Computed values

| Formula | Space group | System | measured | Method | Result |
|---|---|---|---|---|---|
| ruthenium monoboride (RuB) | P-6m2 | molybdenum replacing ruthenium, substituted fraction x = 1/18 | - | HSE06 | DOS near EF (about ±0.4 eV) 0.203 states/eV per atom |
| Y2Pd5Cu5 | Pmmm | platinum replacing palladium (next to 4 Cu, 5 Pd and 3 Y), substituted fraction x = 1/10 | - | HSE06 | DOS near EF (about ±0.4 eV) 0.261 states/eV per atom |
| rock-salt indium monoarsenide | - | tantalum replacing indium, substituted fraction x = 1/16 | - | HSE06 | DOS near EF (about ±0.4 eV) 0.375 states/eV per atom |
| Fe12CoGe3 | Pm-3m | arsenic replacing germanium, substituted fraction x = 1/6 | - | PBEsol | DOS near EF (about ±0.4 eV) 1.018 states/eV per atom; spin polarization P close to the Fermi level -11.71 %; M_tot per cell 48.16 μ_B; highest spin moment of any atom 2.501 μ_B |
| MoPd4 | I4/m | neutral palladium vacancy defect, calculated in a cell of 30 atoms | - | HSE12s | DOS near EF (about ±0.4 eV) 0.600 states/eV per atom |
| SrAu2Ga2 | P4/nmm | neutral interstitial carbon atom, calculated in a cell of 30 atoms | - | PBEsol | DOS near EF (about ±0.4 eV) 0.392 states/eV per atom |
| YMn6Ge6 | P6/mmm | - | ordered moment = 1.98 μB (for Mn, 2 K, neutron diffraction) | PBEsol | DOS near EF (about ±0.4 eV) 0.569 states/eV per atom; spin polarization P close to the Fermi level 13.06 %; highest spin moment of any atom 2.004 μ_B |
| SrCa2Mg9 | R-3m | yttrium replacing calcium, substituted fraction x = 1/8 | - | AM05 | DOS near EF (about ±0.4 eV) 0.628 states/eV per atom |